Computed values

PET-OMat-S (machine-learned potential) predicts that AlB2-type WB<sub>2</sub> has an average volume per atom of 9 Å3/atom. In experiments on it, the volume is 8.03 Å³/atom (diffraction).
PBEsol gives orthorhombic NiIr<sub>2</sub>Cu<sub>5</sub> (space group Pmmm) an average volume per atom of 12 Å3/atom.
PET-OMat-S (machine-learned potential) predicts that trigonal In<sub>3</sub>PAsSb (space group P3m1) has an average volume per atom of 31 Å3/atom.
HSE06 gives rhombohedral Ta<sub>2</sub>Au<sub>2</sub>C (space group R-3m) an average volume per atom of 15 Å3/atom.